{"compound": "SrZnSeTe", "space_group": "R3m", "method": "PBE", "volume [Å^3/atom]": 28}
{"compound": "Pb3CdS4", "space_group": "Pmmm", "system": "-1% (001) biaxial strain", "method": "PBE", "volume [Å^3/atom]": 25}
{"compound": "Hf2NbO6", "space_group": "P-3m1", "method": "PBEsol", "volume [Å^3/atom]": 10}
{"compound": "Ba3Hf2O7", "space_group": "I4/mmm", "system": "under 1.5 GPa", "method": "r2SCAN", "volume [Å^3/atom]": 16}
{"compound": "Zr3Ti2N5", "space_group": "I4/mmm", "method": "PW91", "volume [Å^3/atom]": 11}
{"compound": "marcasite chromium diantimonide", "method": "vdW-DF-C09", "remark": "not the ground state", "volume [Å^3/atom]": 22, "measured": "volume 22.59 Å³/atom (diffraction)"}
{"compound": "LuCeSn6", "space_group": "P4/mmm", "method": "PBE", "volume [Å^3/atom]": 26}
{"compound": "CuGa", "space_group": "P4/mmm", "method": "PET-MAD-S 1.6 (machine-learned potential)", "volume [Å^3/atom]": 13}
{"compound": "VS2", "space_group": "R-3m", "method": "rev-vdW-DF2", "volume [Å^3/atom]": 17}
{"compound": "SnGe6Si", "space_group": "R3m", "system": "-1% (11-20) biaxial strain", "method": "PBEsol", "volume [Å^3/atom]": 24}
{"compound": "Y3Sc3FeSb2", "space_group": "Amm2", "method": "vdW-DF-C09", "volume [Å^3/atom]": 24}
{"compound": "SnSiO4", "space_group": "P2", "system": "+1% (001) biaxial strain", "method": "rigid-ion Morse (force field)", "volume [Å^3/atom]": 16}
{"compound": "BaMnWSnO6", "space_group": "F-43m", "method": "PBEsol", "volume [Å^3/atom]": 13}
{"compound": "HgZnSSe", "space_group": "R3m", "method": "Stillinger-Weber (force field)", "volume [Å^3/atom]": 24}
{"compound": "Ti3W3Ir2", "space_group": "Pmm2", "method": "MACE-MPA-0 (machine-learned potential)", "volume [Å^3/atom]": 15}
{"compound": "MoWO6", "space_group": "P4mm", "method": "PBE", "volume [Å^3/atom]": 14}